{"compound": "η2-AlCu", "space_group": "C2/m", "system": "+2.4% equibiaxial strain in (100)", "lab value": "unstrained AlCu (C2/m): band gap = 0 eV (metallic, no gap)", "method": "PBE", "computed bandgap [eV]": 0.00}
{"compound": "ZnSiO₃ ilmenite", "system": "-1.5% [11̄00] uniaxial strain", "lab value": "unstrained ZnSiO3 (C2/c): volume = 11.05 Å³/atom (diffraction)", "method": "PBE", "mean atomic volume [A^3/atom]": 9.3}